## thallium cadmium manganese bromide TlCd2MnBr8 in P-1, no. 2
r²SCAN+U+rVV10 shifted to the HSE06 gap results
theoretical onset above band gap: 0.03 eV
onset of direct absorption at 10 per μm: 0.99 eV

## BiNiSe in P3m1
r²SCAN+rVV10 results
mean Bader basin volume (Bi): 25.9 Å³
mean Bader basin volume (Ni): 12.7 Å³
mean Bader basin volume (Se): 23.5 Å³

## HoTe2O5Cl in P-1, no. 2
r²SCAN+rVV10 results
volume: 16.2 Å³ per atom
observed: volume 16.47 Å³/atom (diffraction)

## calcium lanthanum tin nitride Ca2LaSnN in P4/mmm, no. 123
r2SCAN results
elastic constant (C11): 126 GPa
elastic constant (C12): 34.5 GPa
elastic constant (C13): 33.0 GPa
elastic constant (C33): 147 GPa
elastic constant (C44): 52.2 GPa
elastic constant (C66): 60.6 GPa

## Hf2ON2 in P1
HSE06 results
theoretical least direct gap: 3.26 eV
theoretical band gap with spin-orbit coupling: 3.14 eV
theoretical least direct gap with spin-orbit coupling: 3.26 eV

## Ba-Mg-Zn-In compound Ba2Mg6ZnIn in R-3m, no. 166
r2SCAN results
interband ε2 (3 eV): 8.4
interband ε2 (5 eV): 2.1

## manganese fluoride MnF3 in P4_2/mnm, no. 136
r²SCAN + spin-orbit coupling results
magnetic anisotropy constant: -1.31 MJ/m³
magnetic anisotropy energy: -0.41 meV per magnetic atom

## CsVAt3 in P6_3/mmc, no. 194
HSE06 results
theoretical band gap: 3.46 eV

## CrSnS2 in R-3m
r2SCAN results
remark: metallic, and in good metals electrons carry most of the heat
bulk over shear modulus: 2.43
longitudinal sound speed: 4.74 km/s
transverse sound speed: 2.44 km/s
mean sound speed: 2.73 km/s
Debye temperature: 296 K
minimum lattice thermal conductivity: 0.71 W/(m K)

## ZrSn(PO4)2 in C2/m
r²SCAN shifted to the HSE06 gap results
refractive index at 589 nm (along b): 1.83
refractive index at 589 nm (at 16° from a): 1.87
refractive index at 589 nm (at 17° from c): 1.92

## sulvanite-type Cu3VTe4 in P-43m, no. 215
r²SCAN+rVV10 results
elastic constant (C11): 65.1 GPa
elastic constant (C12): 23.0 GPa
elastic constant (C44): 23.0 GPa

## V-Pd-Pt compound VPd2Pt9 in P4/mmm, no. 123
r2SCAN results
volume: 15.0 Å³ per atom

## ordered ZnSe0.2S0.8 in I-4m2, no. 119
HSE06 results
theoretical band gap: 3.05 eV

## Ag2InGeSe4 in Pmn21
r²SCAN+rVV10 results
states at the Fermi level per eV per atom of its element (Ag 4d): 0.023
states at the Fermi level per eV per atom of its element (In 5s): 0.10
states at the Fermi level per eV per atom of its element (In 5p): 0.14
states at the Fermi level per eV per atom of its element (Ge 4s): 0.21
states at the Fermi level per eV per atom of its element (Ge 4p): 0.11
states at the Fermi level per eV per atom of its element (Se 4p): 0.14

## magnesium hafnium phosphide MgHf2P3 in P-3m1, no. 164
r2SCAN results
absorption of a small sphere in water (400 to 700 nm): 11 μm²/μm³
absorption of a small sphere in water (700 to 1350 nm): 8.8 μm²/μm³

## LiMgSbO4 in Imma, no. 74
r2SCAN results
electron density of states mass: 0.41 m_e
effective density of conduction states at 300 K: 6.7e+18 per cm³
distance to the next conduction band: 1.92 eV
hole mass: 4.7 m_e
hole density of states mass: 9.4 m_e
effective density of valence states at 300 K: 7.2e+20 per cm³

## SbTeSe3 in P2_1/m, no. 11
r²SCAN+rVV10 results
daylight through a 10 nm film: 29 %
width of hyperbolic range: 0.71 eV
mean interband ε2 from 800 to 2500 nm: 1.4

## sodium lead technetium oxide Na3Pb2TcO6 in C2/m, no. 12
HSE06 results
theoretical gap of one spin: 2.15 eV

## C9H10F6O5 in P2_1, no. 4
r²SCAN+rVV10 results
electron density of states mass: 17 m_e
effective density of conduction states at 300 K: 1.7e+21 per cm³
distance to the next conduction band: 0.00 eV
hole mass: 12 m_e
hole density of states mass: 8.3 m_e
effective density of valence states at 300 K: 6e+20 per cm³

## base-centered orthorhombic (BCO) TiNi
r2SCAN results
interband ε2 (0.5 eV): 60
interband ε2 (0.75 eV): 58
interband ε2 (1 eV): 49
interband ε2 (1.25 eV): 39
interband ε2 (1.5 eV): 26
interband ε2 (2 eV): 21

## Cs2Am(AsO4)2 in I4_1/amd, no. 141
r2SCAN results
sizes of spin moments (with spin-orbit coupling, Am): 4.54 μB
net spin moment (with spin-orbit coupling): 4.83 μB per formula unit

## La-Ag-Zn compound La4Ag3Zn in Pmm2, no. 25
r2SCAN results
nearest neighbours (Ag–Zn): 2.93 Å
nearest neighbours (Ag–Ag): 2.96 Å
nearest neighbours (La–Ag): 3.20 Å
nearest neighbours (La–Zn): 3.23 Å

## magnesium copper germanide Mg2Cu3Ge2 in C2/m, no. 12
r2SCAN results
resistivity times mean free path along worst axis: 18.2 ×10⁻¹⁶ Ω m²

## Y-Nb-Fe compound YNbFe2 in P4/mmm, no. 123
r2SCAN results
mean Bader basin volume (Y): 16.7 Å³
mean Bader basin volume (Nb): 16.1 Å³
mean Bader basin volume (Fe): 19.5 Å³

## zircon-type NdVO4
r²SCAN shifted to the HSE06 gap results
remark: 4f levels left out
onset of direct absorption at 1 per μm: 4.82 eV
theoretical onset above band gap: 0.30 eV
onset of direct absorption at 10 per μm: 5.23 eV
direct absorption at 589 nm: 0.00 per μm
efficiency of an ideal solar cell 0.5 μm thick by direct absorption: 0.0 %

## Na2USiO6 in I41/acd
r2SCAN results
volume: 13.9 Å³ per atom
observed: volume 13.52 Å³/atom (diffraction)

## cerium copper scandium sulfide Ce2CuScS5 in Cmc2_1, no. 36
HSE06 results
theoretical least direct gap: 0.99 eV

## scandium zirconium niobium nitride Sc2Zr3NbN6 in C2/m, no. 12
r2SCAN results
interband ε2 (3 eV): 1.2
interband ε2 (5 eV): 6.5

## YPdAuSn in F-43m
r2SCAN results
bulk modulus: 108 GPa

## Ca-In compound CaIn2 in P6_3/mmc, no. 194
r2SCAN results
mean Bader charge (Ca): 1.34 e
mean Bader charge (In): -0.67 e

## MgMn2Pt3 in P4/mmm
r2SCAN results
mean Bader basin volume (Mg): 5.1 Å³
mean Bader basin volume (Mn): 10.2 Å³
mean Bader basin volume (Pt): 21.4 Å³

## Zr-Zn-Ga compound Zr4ZnGa3 in Pmm2, no. 25
r2SCAN results
permittivity at 633 nm (ε1): 0.24
permittivity at 633 nm (ε2): 11